Calculated properties

With r2SCAN+rVV10, we obtain for a Ta substitutional on Nb in WC-type niobium(III) nitride (5.56% Ta doping) a N(E) within ~0.4 eV of E_F of 0.097 states/eV per atom. Calculations on the (11-20) surface of KCaCO3F in P-6m2 (12.9 Å film) with r2SCAN meta-GGA yield an E_vac − E_CBM of 1.3 eV. With GGA-PBE, we obtain for a Ga substitutional on Ge in GeOsV6 in Pm-3 (site fraction 1/4) a N(E) within ~0.4 eV of E_F of 0.900 states/eV per atom. Calculations on a neutral vacant Se site (site 3 of 4) in Se8TaW3 in Pmm2 (24-atom cell, chemical potentials of the pure elements) with SevenNet-0 (machine-learned potential) (remark: doubtful: it includes the strain energy of another functional's geometry) yield a ΔE_f of 2.1 eV. With GGA-PBE, we obtain for a (11-20)-oriented surface of hcp iridium in P6_3/mmc (5.5 Å thick film) a mean nearest-neighbour (NN) spacing of 2.625 angstrom, a separation of the film's two opposite outermost atomic planes of 3.840 angstrom and a shortest interatomic distance of 2.625 angstrom. With PBE+D3(BJ), we obtain for a Se substitutional on I in α-titanium nitride iodide (site fraction 1/8) an a-axis lattice constant of 3.420 angstrom, a b-axis length of 3.960 angstrom, a c-axis lattice parameter of 8.917 angstrom, a mean dopant–neighbour distance over the 2 closest atoms of 2.532 angstrom and a ΔV/V (per-atom volumes) of -1.448 %. Calculations on a (1 1 1)-oriented surface of fcc elemental ruthenium (6.5 Å thick film) with RPBE yield a N(E) within ~0.2 eV of E_F of 0.955 states/eV per atom. With PBE0, we obtain for MgSnGe2O4 in Amm2 a theoretical electronic band gap of 2.8 eV. Calculations on a Ta substitutional on W in Hf2N6Nb3W in P3m1 (site fraction 1/4) with r2SCAN meta-GGA (remark: doubtful: it includes the strain energy of another functional's geometry) yield a substitution energy of -3.0 eV. Experiment gives GaNbO4 (C2) a volume of 12.59 Å³/atom (diffraction). Calculations on GaNbO4 in C2/m with GGA-PBEsol yield a mean atomic volume of 12 Å³/atom. With GGA-PBE, we obtain for a (0 0 1)-oriented surface of anatase hafnium(IV) oxide in I4_1/amd (10.6 Å thick film) a surface formation energy of 1.2 J/m^2. Calculations on a (1 0 0)-oriented surface of HfN6Ti3Zr2 in C2/m (4.7 Å thick film) with r2SCAN meta-GGA yield a surface formation energy of 2.8 J/m^2. Experimentally, Rb2SnCl6 (Fm-3m) has a = 10.12 Å (K2PtCl6 type (J11)). With GGA-PBEsol, we obtain for vacancy-ordered double perovskite rubidium hexachlorostannate(IV) an a-axis lattice constant of 10.09 angstrom. Calculations on GeSiO4 in C2 with PBE+D3(BJ) yield a mean atomic volume of 15 Å³/atom. Calculations on a neutral H interstitial in TiTaAl4 in Amm2 (36-atom cell, from the pure elements) with r2SCAN meta-GGA (remark: doubtful: it includes the strain energy of another functional's geometry) yield a ΔE_f of 0.4 eV. Measurements on NiAl (Pm-3m) find a volume of 11.96 Å³/atom (diffraction). With EAM (force field), we obtain for NiAl in R-3m a mean atomic volume of 12 Å³/atom. Calculations on a thin (001)-oriented layer of Al12Ta (≈8 Å thick, Al → Ti substitution at the outermost Al sites) with GGA-PBE (remark: doubtful) yield a N(E) within ~0.2 eV of E_F of 0.998 states/eV per atom. With GGA-PBE, we obtain for a (1 1 0)-oriented surface of MgPb in P4/mmm (15.7 Å thick film) a N(E) within ~0.2 eV of E_F of 0.484 states/eV per atom. Calculations on a sheet of SnGeSe2 in P21/m (2 layers) with GGA-PBEsol yield an ionization potential (IP) of 4.7 eV. Calculations on WSTe in P-3m1 with HSE06@PBE yield a theoretical electronic band gap of 0.7 eV. Experimentally, CdSe (F-43m) has a Young's modulus of 53 GPa (film, on GaSb (211)B substrate, nanoindentation). Experimentally, CdSe (P63mc) has a shear modulus of 15.3 GPa and a Poisson's ratio of 0.37. Calculations on cubic cadmium(II) selenide in F-43m with DFT-LDA yield a Hill shear modulus of 16.52 GPa, a VRH Young's modulus of 45.27 GPa, an elastic stiffness c11 of 70.99 GPa, an elastic stiffness c12 of 51.95 GPa, an elastic stiffness c44 of 23.88 GPa and a VRH Poisson's ratio of 0.371. With r2SCAN meta-GGA, we obtain for a (1 0 0)-oriented surface of BiKMg in P4/nmm (9.7 Å thick film) an ionization potential (IP) of 3.5 eV. With GGA-PBEsol, we obtain for a (0001) film of Te (about 8 Å thick, with Se for the outermost Te) a thickness t measured between outermost atomic centres of 4.666 angstrom. Calculations on the (11-20) surface of PbSi9 in R3m (7.9 Å film) with DFT-LDA (remark: doubtful: it includes the strain energy of another functional's geometry) yield a surface formation energy of 1.3 J/m^2.